[PBE0] SiGe (P3m1), +3.6% uniaxial strain along [11-20]: calculated energy band gap = 1.15 eV; vs experimental value: Si0.5Ge0.5 (alloy, amorphous): optical gap 1.43 eV (film, hydrogenated a-Si,Ge:H, about 50 at.% Ge, magnetron sputtered, Tauc plot)
[GGA-PBEsol] SnSrZr2O6 (Amm2) (remark: doubtful): hole eff. mass (directional harmonic avg.) = 2.551 m_0
[GGA-PBE] monoclinic HfTi₃Si₂Ge₂ (Pm): unit cell dimension a = 5.146 Å, lattice parameter b = 3.735 Å, cell parameter along the c axis = 6.728 Å, crystallographic density D_x = 6.722 g/cm3, avg. NN distance r_NN = 2.562 Å, conventional unit-cell parameter β = 90.35 °
[MACE-MPA-0 (machine-learned potential)] orthorhombic ferric vanadate (F222): largest normal-mode wavenumber at the simulation cell's Brillouin-zone center = 732.3 cm-1
[MACE-MPA-0 (machine-learned potential)] cubic Sn₃Si₅ (P4̄3m), uniaxial [111] strain of +1.2% (remark: without LO-TO splitting): ω_max(Γ) = 364 cm-1
[SevenNet-l3i5 (machine-learned potential)] Ti2MgS4 (Fd-3m), at 9 GPa: cell volume per atom = 18.1 Å^3/atom
[PBEsol+D3] monoclinic Zn₄S₃O (Cm), (010) in-plane biaxial strain of -1.2%: electron band mass = 0.19 m_0
[DFT-LDA] cubic YZn (Fm3̄m): density of electronic states g(E) within roughly 0.2 eV on either side of the Fermi level = 1.109 states/eV per atom, average band velocity magnitude at E_F = 3.293 10⁵ m/s, E − E(CsCl-type) = 316.6 meV/atom
[SevenNet-0 (machine-learned potential)] orthorhombic Co₄NiSi₁₀ (Immm), under 2 GPa: cell volume per atom = 12.8 Å^3/atom
[MACE-MPA-0 (machine-learned potential)] monoclinic hafnia (P2₁/c), (100) in-plane biaxial strain of -0.5%: cell volume per atom = 11.7 Å^3/atom; vs experimental value: unstrained HfO2 (P21/c): volume 11.53 Å³/atom (diffraction)
[PBE0] rhombohedral ScGaN₂ (R3̄m), in the ScInN₂ lattice: calculated lowest direct bandgap = 3.050 eV
[GGA-PBEsol] trigonal Cu₂GaAlO₄ (P3̄m1), uniaxial [112̄0] strain of +0.5%: static k value = 10.0
[GGA-PBEsol] ZrSnS₄, two-dimensional structure: calculated lowest direct bandgap = 0.856 eV
[rev-vdW-DF2] trigonal Pb₂Sc₂Se₅ (P3̄m1): softest optical mode frequency at q = 0 (negative if unstable) = 34.22 cm-1
[r²SCAN+rVV10] monoclinic W₂Se₃S (Cm), (001) in-plane biaxial strain of +1.6%: strain energy E_s = 7.786 meV/atom, direction-averaged in-plane stress σ_ip (positive for tension) = 3.834 GPa
[PET-OMAD-S (machine-learned potential)] trigonal ZrNbN₂ (P3̄m1): ΔE_f = -1.57 eV atom⁻¹
[RPBE] Mn2SSe (C222), +1.12% shear strain between [001] and [100]: calculated energy band gap = 1.39 eV
[DFT-LDA] cubic ZrNi₃ (Pm3̄m), in the TiNi₃ lattice: largest atomic spin magnetic moment = 0.000 Bohr magnetons
[GGA-PBE] tetragonal SrAl₂Te₄ (I422), in the BaAl₂Te₄ lattice: calculated energy band gap = 1.34 eV
[HSE] cubic carbon (Fd3̄m), (001) in-plane biaxial strain of -3%: calculated lowest direct bandgap = 6.798 eV; vs experimental value: unstrained C (diamond, Fd-3m): smallest direct gap 7.5 eV (approximate)
[DFT-LDA] hexagonal osmium (P6₃/mmc), +2% strain along the [112̄0] axis, no transverse cell relaxation: density of electronic states g(E) within roughly 0.2 eV on either side of the Fermi level = 0.579 states/eV per atom, average band velocity magnitude at E_F = 7.928 10⁵ m/s, strain energy E_s = 12.31 meV/atom, uniaxial tensile stress (negative in compression) = 14.71 GPa
[GGA-PBE] cubic AuInAl (F4̄3m) (remark: without LO-TO splitting): ω_max(Γ) = 180 cm-1
[PET-OMat-S (machine-learned potential)] InGaSe₂, two-dimensional structure: softest optical mode frequency at q = 0 (negative if unstable) = 41.43 cm-1
[PBE+D3(BJ)] NbPBr (P3m1): unit cell dimension a = 3.394 Å, cell parameter along the c axis = 6.023 Å, crystallographic density D_x = 5.631 g/cm3, avg. NN distance r_NN = 2.543 Å
[SevenNet-0+D3(BJ) (machine-learned potential)] tetragonal barium peroxide (I4/mmm): cell volume per atom = 17.0 Å^3/atom; vs experimental value: volume 16.33 Å³/atom (diffraction)
[GGA-PBE] rhombohedral V₂MnCoBi₂ (R3m) (remark: doubtful: the gap is so narrow that the bands may be inverted): electron band mass = 0.66 m_0
[WC] LaNbSe₆, two-dimensional structure: density of electronic states g(E) within roughly 0.2 eV on either side of the Fermi level = 0.307 states/eV per atom
[DFT-LDA] orthorhombic Hf₂ZrNbO₈ (Amm2), shear strain of +4.5% between the [001] and [010] directions: calculated energy band gap = 0.00 eV
[rev-vdW-DF2] orthorhombic SnGeS₂ (Pmn2₁): unit cell dimension a = 3.850 Å, lattice parameter b = 10.89 Å, cell parameter along the c axis = 4.323 Å, crystallographic density D_x = 4.679 g/cm3, avg. NN distance r_NN = 2.556 Å, shortest center-to-vertex distance in the Sn coordination polyhedron = 2.661 Å
[GW (G0W0@PBE)] monoclinic YSc₂InN₄ (P2/m): calculated energy band gap = 1.50 eV
[HSE] monoclinic Hf₃ZrS₆Se₂ (Pm), (001) in-plane biaxial strain of +3%: calculated energy band gap = 1.45 eV
[GGA-PBEsol] cubic AlGa₃P₄ (P4̄3m), (001) in-plane biaxial strain of -1.5%: softest optical mode frequency at q = 0 (negative if unstable) = 92.77 cm-1